Calculated properties

Calculations on Sr3La2O6 in I4/mmm with SevenNet-0 (machine-learned potential) yield a volume per atom of 19.7 Å³/atom.

With OFR2, we obtain for Zr$_{2}$Hf$_{2}$CN in #65 a volume per atom of 16.0 Å³/atom.

With r2SCAN+D3(BJ), we obtain for NaH$_{4}$WNS$_{4}$ in #82 a volume per atom of 18.3 Å³/atom.

With WC, we obtain for chalcopyrite GaAgSe$_{2}$ (pressurized to 6 GPa) a volume per atom of 22.6 Å³/atom. In the lab, GaAgSe2 (I-42d) at ambient pressure shows a volume of 24.42 Å³/atom (diffraction).

Calculations on GaIr$_{2}$Sc in #225 with LDA yield a volume per atom of 14.5 Å³/atom.

With HSE06, we obtain for Cu2InAlS2Se2 in C2 a volume per atom of 21.7 Å³/atom.

Calculations on VCsBr$_{6}$ in #12 with PET-OMat-S (machine-learned potential) yield a volume per atom of 38.7 Å³/atom.

With PBEsol, we obtain for Sc4InSiC2 in P-6m2 a volume per atom of 17.0 Å³/atom.

Calculations on SnCl$_{3}$ in #148 with r2SCAN+D3(BJ) yield a volume per atom of 34.3 Å³/atom.

Calculations on BiZnHf in #139 with PBEsol yield a volume per atom of 21.7 Å³/atom.

With r2SCAN+rVV10, we obtain for AlNb$_{2}$ in #140 a volume per atom of 17.4 Å³/atom.

Calculations on BiCdLi in #216 with LDA yield a volume per atom of 25.1 Å³/atom.